DFT results

Task: estimate the r²SCAN result for IrMoTi8 (No. 85).
Answer: cell volume per atom 16.4 Å³ per atom

Task: estimate the r²SCAN+rVV10 result for ZrSn2S6 (P-31m).
Answer: cell volume per atom 23.4 Å³ per atom

Task: estimate the HSE result for LiAlSiS4 (I-4).
Answer: cell volume per atom 20.8 Å³ per atom

Measurements on Ir3Mo (P63/mmc) find a volume of 14.29 Å³/atom (diffraction).
Task: estimate the r²SCAN result for Ir3Mo (No. 59).
Answer: cell volume per atom 14.4 Å³ per atom

Q: What does r²SCAN give for AuScLu (No. 62)?
A: The cell volume per atom is 22.7 Å³ per atom.

Task: estimate the r²SCAN result for CuLi3F6 (No. 14).
Answer: cell volume per atom 9.4 Å³ per atom

When SnCu (P63/mmc) is measured, the volume is 19.33 Å³/atom (diffraction).
Q: What does r²SCAN+rVV10 give for SnCu (No. 187)?
A: The cell volume per atom is 19.9 Å³ per atom.

Q: What does r²SCAN give for RbTaNiAs2 (I-4m2)?
A: The cell volume per atom is 23.4 Å³ per atom.

Task: estimate the r²SCAN result for FeMgGe2 (No. 63).
Answer: cell volume per atom 15.6 Å³ per atom

Measurements on NiSe2 (Pa-3) find a volume of 17.67 Å³/atom (diffraction).
Task: estimate the r²SCAN+rVV10 result for nickel diselenide (No. 164).
Answer: cell volume per atom 18.1 Å³ per atom

In experiments on SbTeI (C2/m), the volume is 34.63 Å³/atom (diffraction).
Task: estimate the r²SCAN+rVV10 result for SbTeI (C2/m).
Answer: cell volume per atom 35.7 Å³ per atom

Experimentally, LiCaAlF6 (P-31c) has a volume of 11.63 Å³/atom (diffraction).
Task: estimate the r²SCAN result for lithium calcium aluminium fluoride (No. 163).
Answer: cell volume per atom 11.6 Å³ per atom